DFT results

## TaNbO4Br2 in P21/m
r2SCAN+rVV10 results
DOS effective mass of electrons mde: 1.23 mₑ
minimum directional electron effective mass: 0.30 mₑ
energy separation to the next conduction band at the CBM: 0.28 eV
m*_DOS,h: 3.60 mₑ
smallest principal effective mass of holes: 0.97 mₑ
maximum eigenvalue of the hole effective-mass tensor: 6.73 mₑ

## NbWHSe4 in P-6m2
DFT (r2SCAN) results
DOS effective mass of electrons mde: 2.12 mₑ
minimum directional electron effective mass: 0.63 mₑ
electron effective mass in the heaviest direction: 0.70 mₑ
energy separation to the next conduction band at the CBM: 0.70 eV
m*_DOS,h: 1.68 mₑ
smallest principal effective mass of holes: 1.03 mₑ

## ordered Ta0.5Nb0.5SeCl in P3m1
DFT (r2SCAN) results
DOS effective mass of electrons mde: 2.36 mₑ
minimum directional electron effective mass: 0.73 mₑ
electron effective mass in the heaviest direction: 0.76 mₑ
energy separation to the next conduction band at the CBM: 0.73 eV
m*_DOS,h: 1.64 mₑ
smallest principal effective mass of holes: 0.97 mₑ

## Ac2CoFeO6 in C2/m
r2SCAN+U results
DOS effective mass of electrons mde: 1.92 mₑ
smallest vertical gap to the next band up among states near the conduction band edge: 0.01 eV
minimum directional electron effective mass: 0.77 mₑ
electron effective mass in the heaviest direction: 1.48 mₑ
energy separation to the next conduction band at the CBM: 0.05 eV
m*_DOS,h: 3.91 mₑ

## LiMnSb in P4/nmm
r2SCAN+rVV10 results
DOS effective mass of electrons mde: 3.46 mₑ
minimum directional electron effective mass: 1.28 mₑ
electron effective mass in the heaviest direction: 2.17 mₑ
energy separation to the next conduction band at the CBM: 0.00 eV
m*_DOS,h: 2.86 mₑ
smallest principal effective mass of holes: 0.73 mₑ

## Ag2TeBr6 in P-31m
r2SCAN+rVV10 results
DOS effective mass of electrons mde: 2.14 mₑ
minimum directional electron effective mass: 0.74 mₑ
electron effective mass in the heaviest direction: 1.06 mₑ
energy separation to the next conduction band at the CBM: 0.11 eV
m*_DOS,h: 9.29 mₑ
smallest principal effective mass of holes: 2.54 mₑ

## In2Ge2O7 in Fd-3m
DFT (r2SCAN) results
DOS effective mass of electrons mde: 0.23 mₑ
minimum directional electron effective mass: 0.23 mₑ
electron effective mass in the heaviest direction: 0.23 mₑ
energy separation to the next conduction band at the CBM: 3.38 eV
m*_DOS,h: 13.70 mₑ
smallest principal effective mass of holes: 4.04 mₑ

## Hg2SiO4 in Fddd
r2SCAN+rVV10 results
DOS effective mass of electrons mde: 0.47 mₑ
minimum directional electron effective mass: 0.27 mₑ
electron effective mass in the heaviest direction: 0.75 mₑ
energy separation to the next conduction band at the CBM: 2.74 eV
m*_DOS,h: 2.34 mₑ
smallest principal effective mass of holes: 1.10 mₑ

## KPb2Ta3O10 in P4/mmm
DFT (r2SCAN) results
DOS effective mass of electrons mde: 0.89 mₑ
minimum directional electron effective mass: 0.30 mₑ
energy separation to the next conduction band at the CBM: 0.22 eV
m*_DOS,h: 1.85 mₑ
smallest principal effective mass of holes: 0.51 mₑ
energy separation to the next band at the valence band maximum: 0.16 eV

## β-BiI in C2/m
r2SCAN+rVV10 results
DOS effective mass of electrons mde: 0.40 mₑ
minimum directional electron effective mass: 0.11 mₑ
electron effective mass in the heaviest direction: 2.53 mₑ
energy separation to the next conduction band at the CBM: 0.65 eV
m*_DOS,h: 0.46 mₑ
smallest principal effective mass of holes: 0.40 mₑ
experiment: electron mass = 0.15 m_e (2.6e+18 carriers per cm³, in the basal plane, Shubnikov-de Haas cyclotron mass)

## AlTeI in Pnnm
r2SCAN+rVV10 results
DOS effective mass of electrons mde: 1.59 mₑ
minimum directional electron effective mass: 0.14 mₑ
electron effective mass in the heaviest direction: 22.26 mₑ
energy separation to the next conduction band at the CBM: 0.01 eV
m*_DOS,h: 1.58 mₑ
smallest principal effective mass of holes: 0.39 mₑ

## Mo2BTeSe4 in P3m1
r2SCAN+D4 results
DOS effective mass of electrons mde: 1.51 mₑ
smallest vertical gap to the next band up among states near the conduction band edge: 0.04 eV
minimum directional electron effective mass: 0.53 mₑ
energy separation to the next conduction band at the CBM: 0.04 eV
m*_DOS,h: 0.99 mₑ
closest approach in energy of the top valence band to the next lower band around the VBM: 0.10 eV